[HSEsol] rock-salt SnTe (Fm-3m), (001) surface, 12.6 Å film: computed smallest direct gap = 0.583 eV; vs lab value: bulk SnTe (NaCl type, Fm-3m): band gap = 0.18 eV (at L)
[HSE06@PBE] O1 Pb1 (Pmn21), sheet, 3L (remark: doubtful: the k-points may have missed a band edge, or a crossing of bands): computed smallest direct gap = 2.932 eV; vs lab value: bulk O1 Pb1 (P4/nmm): smallest direct gap = 2.84 eV (300 K, optical absorption)